First-principles data

r²SCAN+U run on CaNiSi2O6 clinopyroxene finished: V/N = 11 Å3/atom [experimental value: volume = 10.88 Å³/atom (diffraction)]
r²SCAN+U+rVV10 run on MoReCl7 in P21/c finished: V/N = 24 Å3/atom
r²SCAN+U run on V4Si2O11 in P1 finished: V/N = 10 Å3/atom
DFT (r2SCAN) run on RaGe2 in I4_1/amd finished: V/N = 30 Å3/atom
DFT (r2SCAN) run on AgCuO2 in P2_1/c finished: V/N = 12 Å3/atom [experimental value: volume = 11.88 Å³/atom (diffraction)]
DFT (r2SCAN) run on Cs2CdSn in Cmcm, no spin finished: V/N = 47 Å3/atom
DFT (PBE) run on BaAuAs in P6_3/mmc finished: V/N = 28 Å3/atom
DFT (r2SCAN) run on alpha-uranic oxide in P-3m1 finished: V/N = 13 Å3/atom [experimental value: UO3 (Pm-3m): volume = 17.82 Å³/atom (diffraction)]
DFT (r2SCAN) run on PbGeO3 in R-3 finished: V/N = 20 Å3/atom [experimental value: volume = 17.08 Å³/atom (293 K, diffraction)]
r²SCAN+U run on NaV2O4 in C2/m finished: V/N = 12 Å3/atom [experimental value: NaV2O4 (C2/c): volume = 11.58 Å³/atom (293 K, diffraction)]
DFT (PBEsol) run on MgNi4Cu in F-43m finished: V/N = 12 Å3/atom
DFT (r2SCAN) run on CsGaHP3O10 in C2 finished: V/N = 14 Å3/atom [experimental value: volume = 14.22 Å³/atom (295 K, diffraction)]
r²SCAN+U run on Ca3CoRhO6 in C2/c finished: V/N = 12 Å3/atom
r²SCAN+rVV10 run on TlZnBr4 in P-3 finished: V/N = 30 Å3/atom
DFT (r2SCAN) run on Y2BiO3Br3 in C2/m finished: V/N = 21 Å3/atom
r²SCAN+rVV10 run on HfBr2F2 in P4/mmm finished: V/N = 30 Å3/atom